* alpha-KHF2 [I4/mcm]: PBE0 calculated band gap 9.97 eV
* Cu2O(SO4) [#12]: B3LYP atomic volume 12.6 Å^3/atom [experiment: volume 11.94 Å³/atom (diffraction)]
* VMoO5 [P4/n]: HSE calculated band gap 3.31 eV [experiment: optical gap 0.9 eV (direct allowed plot, lower of two edges, photoacoustic spectroscopy)]
* GaCl3 [#12]: PBE+D3 formation enthalpy -1.21 eV/atom [experiment: formation enthalpy -525 kJ/mol, or -1.36 eV/atom (298 K, thermochemical tables)]
* thiospinel ZnCr2S4: optB88-vdW local spin moment on Cr 2.63 Bohr magnetons
* B2 LuIr, single point on the r2SCAN geometry: RPA energy of cohesion 6.55 eV/atom
* B2 ZrIr: vdW-DF2 net magnetization 0.00 μB per atom
* MoF5 [C2/m]: LAK local spin moment on Mo 0.49 Bohr magnetons
* HgCr2S4 [Fd-3m]: r²SCAN calculated smallest direct gap 0.51 eV [experiment: optical gap 1.4 eV (spinel, 298 K)]
* Be2C [Fm-3m]: r²SCAN lattice parameter a 4.324 Å [experiment: a = 4.34 Å (CaF2 type)]
* Zn3As2 [#137]: r²SCAN-L formation enthalpy -0.18 eV/atom [experiment: formation enthalpy -136 kJ/mol]
* Na2Be4(B2O5)(BO3)2 [#1], single point on the r2SCAN geometry: r²SCAN0 calculated smallest direct gap 7.91 eV